Calculated properties

Formula  Symmetry  Case  Functional  Remark  Mean atomic volume [A^3/atom]  experiment
hexagonal graphite (C)  -  (0001) biaxial strain, ε = +1%  LDA  -  9  unstrained C (P63/mmc): volume 8.82 Å³/atom (diffraction)
3C-SiC  F-43m  -  rev-vdW-DF2  -  10  volume 10.35 Å³/atom (diffraction)
Nb5O12  C2  -  MACE-MPA-0 (machine-learned potential)  doubtful: it relaxed to a cell whose proportions differ from the given one's by over 8%  17  -
PbHgSe<sub>2</sub>  No. 166  at 6 GPa  MACE-MPA-0 (machine-learned potential)  -  24  -
trigonal Se  P3221  -1.6% biaxial strain in the (0001) plane  optB88-vdW  -  26  unstrained Se (P3121): volume 27.26 Å³/atom (diffraction)
HfTi<sub>2</sub>N<sub>3</sub>  No. 10  -  SevenNet-l3i5 (machine-learned potential)  -  10  -
CaCu<sub>2</sub>O<sub>2</sub>  No. 141  -0.8% [110] uniaxial strain  GGA-PBE  -  13  -
ordered AlP<sub>0.8</sub>As<sub>0.2</sub>  No. 8  -  AM05  -  21  -
Cd2HgF6  Immm  -1% biaxial strain in the (100) plane  LDA  -  13  -
TiTaSiGe  No. 31  -  PET-OMat-S (machine-learned potential)  -  16  -
BAs  No. 225  -  r²SCAN  -  12  BAs (F-43m): volume 13.63 Å³/atom (diffraction)
Tl<sub>2</sub>Ga<sub>2</sub>SeTe<sub>3</sub>  No. 42  -  PET-OMat-S (machine-learned potential)  -  31  -
Ti<sub>2</sub>VTa<sub>2</sub>C<sub>5</sub>  No. 166  -  r²SCAN  -  10  -
InAgHf<sub>2</sub>O<sub>6</sub>  No. 121  -  GGA-PBE  -  13  -
ilmenite-type AgBiO<sub>3</sub>  -  -  PET-OMAD-S (machine-learned potential)  -  14  volume 14.81 Å³/atom (diffraction)
ordered W<sub>0.875</sub>Mo<sub>0.125</sub>  No. 12  (001) biaxial strain, ε = +1%  EAM (force field)  -  16  -
S  No. 152  (11-20) biaxial strain, ε = +1.6%  PBE+D3(BJ)  -  24  unstrained S (Fddd): volume 26.15 Å³/atom (293 K, diffraction)
otavite (CdCO3)  R-3c  -  PET-OMat-S (machine-learned potential)  -  12  volume 11.39 Å³/atom (diffraction)
SnGeSi<sub>12</sub>  No. 160  -  GFN1-xTB (tight binding)  -  23  -
ordered Cd<sub>0.25</sub>Zn<sub>0.75</sub>S  No. 156  +1.6% [0001] uniaxial strain  Stillinger-Weber (force field)  -  21  -
Pt  Fm-3m  +2.4% biaxial strain in the (111) plane  GFN1-xTB (tight binding)  -  17  unstrained Pt (Fm-3m): volume 15.08 Å³/atom (diffraction)
LaScCr<sub>2</sub>O<sub>6</sub>  No. 146  at 5 GPa  GGA-PBE  -  11  -
L12 Fe<sub>3</sub>Pt  -  -  GGA-PBEsol  -  12  volume 12.97 Å³/atom (diffraction)
Heusler MnPd<sub>2</sub>Ge  -  -  PET-OMat-S (machine-learned potential)  -  15  -